Simulation summary

Compound, Symmetry, Case, Method, Remark, Volume per atom [Å³ per atom], measured
Ru2Pt2GeSi3, Pm, -, PET-OMat-S (machine-learned potential), -, 14.8, -
SnCdO2, Imma, -, PBE+D3(BJ), -, 17.0, -
SnGe2SiO8, Imm2, pressurized to 8 GPa, LDA, -, 9.2, -
tetragonal lead titanium oxide, -, -, PBE, doubtful: it relaxed to a cell whose proportions differ from the given one's by over 8%, 13.9, "volume 12.62 Å³/atom (298 K, diffraction)"
15R-carborundum, -, under biaxial strain of -1.2% in the (0001) plane, GFN1-xTB (tight binding), -, 11.1, unstrained SiC (P3m1): volume 10.33 Å³/atom (diffraction)
γ-trisilicon tetranitride, -, under biaxial strain of -0.8% in the (110) plane, r²SCAN, -, 8.1, unstrained Si3N4 (P63/m): volume 10.42 Å³/atom (diffraction)
W3MoS8, Imm2, under biaxial strain of -1% in the (010) plane, PET-MAD-S 1.6+D3(BJ) (machine-learned potential), -, 17.6, -
PbSi, I-4m2, -, PBE, -, 24.5, -
VHf2AlO8, I-4, -, PBE, -, 10.5, -
sarcopside-type Ni3P2O8, -, pressurized to 3 GPa, SevenNet-l3i5 (machine-learned potential), -, 10.7, Ni3P2O8 (P21/c) at ambient pressure: volume 10.65 Å³/atom (diffraction)
ScAgSe2, P4/mmm, -, PW91, -, 21.5, -
Bi2MnTe4, R-3m, -, PET-OMat-S+D3(BJ) (machine-learned potential), not the ground state, 30.6, volume 31.69 Å³/atom (diffraction)